First-principles data

DFT (r2SCAN) gives Li2ZnGeS4 [I-42m, tetragonal] a bulk modulus of 50 GPa.
DFT (r2SCAN) gives Ag2HgSiTe2S2 [C2, monoclinic] a bulk modulus of 43 GPa.
DFT (r2SCAN) gives NdFeSi3 [I4mm] a bulk modulus of 123 GPa.
r2SCAN+rVV10 predicts that Ga2AlTe3 [C2/m, monoclinic] has a bulk modulus of 23 GPa.
r2SCAN+rVV10 gives LiOH [P4/nmm] a bulk modulus of 26 GPa. Experimentally, LiOH (P4/nmm) has a bulk modulus of 11.4 GPa (neutron powder diffraction).
DFT-PBEsol gives Ta2MnFe3 [P6_3/mmc, hexagonal] a bulk modulus of 250 GPa.
DFT (r2SCAN) gives arsenopyrite-type RuSbTe a bulk modulus of 118 GPa.
DFT (r2SCAN) predicts that Ba3AlSb3 [Cmce, orthorhombic] has a bulk modulus of 33 GPa.
DFT (r2SCAN) gives ScTi4N5 [Immm, orthorhombic] a bulk modulus of 277 GPa.
DFT (r2SCAN) gives BaSc2F8 [C2, monoclinic] a bulk modulus of 48 GPa.
r2SCAN+rVV10 predicts that In3AlSb4 [P-43m, cubic] has a bulk modulus of 49 GPa.
DFT (r2SCAN) gives Y2MnFeO6 [P21/c] a bulk modulus of 185 GPa.
DFT (r2SCAN) predicts that MnAl3 [P-1, triclinic] has a bulk modulus of 83 GPa.
DFT (r2SCAN) predicts that TiMnPt2 [P4/mmm, tetragonal] has a bulk modulus of 194 GPa.
r2SCAN+rVV10 predicts that antimony selenoiodide [Pnma, orthorhombic] has a bulk modulus of 21 GPa.
DFT (r2SCAN) gives cobalt triphosphide [Im-3, cubic] a bulk modulus of 158 GPa. When it is measured, the bulk modulus is 152 GPa (skutterudite).
DFT (r2SCAN) predicts that Mg2RuH6 [Fm-3m, cubic] has a bulk modulus of 81 GPa.
DFT (r2SCAN) gives Gd2PtGe2 [C2/m, monoclinic] a bulk modulus of 101 GPa.
DFT (r2SCAN) gives MnPd5H4 [Cmmm] a bulk modulus of 160 GPa.
DFT-PBEsol predicts that Th3P4-type La3Te4 has a bulk modulus of 59 GPa. Measurements on it find a bulk modulus of 50 GPa (experimental value quoted in Table 1).
DFT (r2SCAN) gives CsY2CuS4 [Cmcm, orthorhombic] a bulk modulus of 58 GPa.
DFT (r2SCAN) predicts that YMgCo2Ni2 [Imm2, orthorhombic] has a bulk modulus of 122 GPa.
r2SCAN+rVV10 predicts that Ba2SrO3 [P-3m1, trigonal] has a bulk modulus of 84 GPa.
DFT (r2SCAN) gives Sc2CuSi3 [Fmmm] a bulk modulus of 112 GPa.